With GFN1-xTB (tight binding), we obtain for Al1 As3 Ga2 in #44 (+1.6% biaxial strain in the (001) plane) a lowest optical phonon at the zone centre (negative if imaginary) of 62.99 cm⁻¹.

Calculations on simple cubic Sn with DFT-PBE (remark: doubtful) yield a density of states within about 0.4 eV of the Fermi level of 0.587 states/eV per atom.

Calculations on CaMgTi2O6 in Imm2 with rSCAN yield a hole mass (harmonic mean over directions) of 0.991 m_e.

Calculations on Cs3K2Cl5 in P4/mmm with DFT-PBE yield an energy of formation of -1.94 eV per atom.

Calculations on ordered Mg0.5Zn0.5O in #156 with DFT-PBE yield a volume of 12.3 Å³ per atom.

With PET-OMat-S (machine-learned potential), we obtain for La1 Na1 Ni4 Si2 in #187 a bulk modulus of 69 GPa.

Calculations on Pd4S5F3 in Imm2 (at 3 GPa) with DFT-PBE yield a volume of 16.5 Å³ per atom.

Calculations on Se4 Sn1 V1 in #164 (-0.75% uniaxial strain along [11-20]) with PBE+D3(BJ) yield a lattice constant a of 3.648 Å, a lattice constant c of 11.68 Å, a density of 6.019 g/cm³, a mean distance to the nearest neighbour of 2.608 Å, a shortest distance from Sn to its first shell of neighbours of 2.677 Å and a longest distance from Sn to its first shell of neighbours of 2.682 Å.

With DFT-PBEsol, we obtain for CuAu-ordered In0.5Ga0.5P in #115 a volume of 22.6 Å³ per atom.

Calculations on Ge5Si3 in P3m1 with PET-MAD-S 1.6 (machine-learned potential) yield a lowest optical phonon at the zone centre (negative if imaginary) of 58.45 cm⁻¹.

With DFT-r2SCAN, we obtain for CsPbI3 in P4/mbm a calculated band gap of 1.83 eV.

Calculations on BaSrHf2O6 in P4/mmm (-0.8% uniaxial strain along [100]) with DFT-PBEsol yield an energy relative to the unstrained cell of 1.027 meV/atom and a uniaxial stress, positive in tension of -2.750 GPa.

With DFT-PBEsol, we obtain for hexagonal HfB2 (at 16 GPa) a lowest optical phonon at the zone centre (negative if imaginary) of 486.0 cm⁻¹.

Calculations on ordered ZnSe0.25S0.75 in #215 with DFT-PBEsol yield a calculated band gap of 1.79 eV.

With DFT-PBEsol, we obtain for Co1 Rh1 in #166 a lattice constant a of 2.604 Å, a lattice constant c of 12.47 Å, a density of 11.01 g/cm³ and a mean distance to the nearest neighbour of 2.565 Å.

With DFT (LDA), we obtain for ordered Ga0.5Al0.5N in #8 an energy of formation of -1.46 eV per atom.

With DFT (LDA), we obtain for ordered PtGe0.25Si0.75 in #6 (-1.2% biaxial strain in the (100) plane) a volume of 14.9 Å³ per atom.

With PBE+D3(BJ), we obtain for Br2 Cd1 Hg1 I2 in #115 (+0.5% uniaxial strain along [110]) a calculated band gap of 1.27 eV.

Calculations on Cd1 P4 in #92 with DFT (LDA) (remark: doubtful: it includes the strain energy of another functional's geometry) yield an energy of formation of -0.06 eV per atom.

Calculations on Cd2SSe in P-4m2 (+3% biaxial strain in the (001) plane) with GW (G₀W₀@LDA) yield a calculated smallest direct gap of 1.358 eV.

With PET-OMat-S (machine-learned potential), we obtain for Pb1 Se1 Sn1 Te1 in #123 a volume of 31.8 Å³ per atom.

With DFT-PBE, we obtain for Al1 O4 V1 in #186 a volume of 21.5 Å³ per atom.

Calculations on Ge1 S1 Sn1 Te1 in #160 with revTPSS (remark: doubtful: the gap is so narrow that the bands may be inverted) yield a mean electron mass of 0.15 electron masses.

Experimentally, unstrained CdF2 (Fm-3m) has a volume of 13.03 Å³/atom (diffraction). Calculations on fluorite CdF2 (-2.4% biaxial strain in the (001) plane) with DFT-PBEsol yield a volume of 12.6 Å³ per atom.